Compound, Symmetry, Case, Method, Remark, Result, lab value
δ′-NbN, P63/mmc, -, PBEsol, -, a 2.903 Å; lattice parameter c 5.817 Å; calculated density 8.365 g cm⁻³; average nearest-neighbor distance 2.219 Å, "a = 2.968, c = 5.548 Å (hexagonal); NbN (hexagonal): density = 8.4 g/cm³"
Ga4NSb3, Amm2, -, LDA, -, calculated density 5.956 g cm⁻³; average nearest-neighbor distance 2.282 Å; a 4.003 Å; unit-cell parameter b 8.140 Å; lattice parameter c 11.26 Å, -
tetragonal LaMnSi, "P4/nmm, #129", ferromagnetic order, PBE, -, net spin moment 0.60 μB/atom, "LaMnSi (PbFCl type, P4/nmm): saturation moment per atom = 0.08 μB"
orthorhombic BaGe (barium monogermanide), "Cmcm, #63", uniaxial [001] strain of -2%, PBEsol, -, a 5.023 Å; unit-cell parameter b 12.07 Å; lattice parameter c 4.163 Å; calculated density 5.524 g cm⁻³; average nearest-neighbor distance 2.990 Å; smallest first-neighbour distance of germanium 2.593 Å, "BaGe (Cmcm): a = 5.062, b = 11.954, c = 4.301 Å (X-ray diffraction, on the paper's own axes)"
Al2NP, P3m1, -1% biaxial strain in the (0001) plane, LDA, without LO-TO splitting, highest optical phonon frequency at Γ 651 cm⁻¹, -
trigonal MnCl3 (manganic chloride), "P3_212, #153", -, r²SCAN+rVV10, not the ground state, maximum atom-resolved spin moment 3.613 μB, -
orthorhombic ordered InP0.5As0.5, "Pmn2_1, #31", uniaxial [100] strain of +0.5%, PBE, -, a 4.305 Å; unit-cell parameter b 8.584 Å; lattice parameter c 6.035 Å; calculated density 4.997 g cm⁻³; average nearest-neighbor distance 2.600 Å; smallest first-neighbour distance of indium 2.579 Å, -
Pt3PdSi4, Pm, -, PBEsol, -, cell volume per atom 14.8 Å^3/atom, -